AgPd(IO3)3 (space group No. 2) was studied in RPBE (remark: it relaxed far from the starting structure), where its computed band gap E_g equals 1.53 eV. In the lab, ZnSb (Pbca) shows a band gap of 0.5 eV. CdSb-type zinc monoantimonide was studied in r2SCAN0, where its computed band gap E_g equals 1.40 eV. spinel Sn3N4 (space group Fd-3m) was studied in RPBE, where its E_f equals 0.42 eV/atom. Within r2SCAN+rVV10 with independent particles and HSE06's gap, where absorption reaches 1 per μm, orthorhombic barium bromide (space group No. 62) (geometry from r2SCAN plus rVV10 nonlocal correlation) is found to have a computed optical band gap energy of 5.90 eV.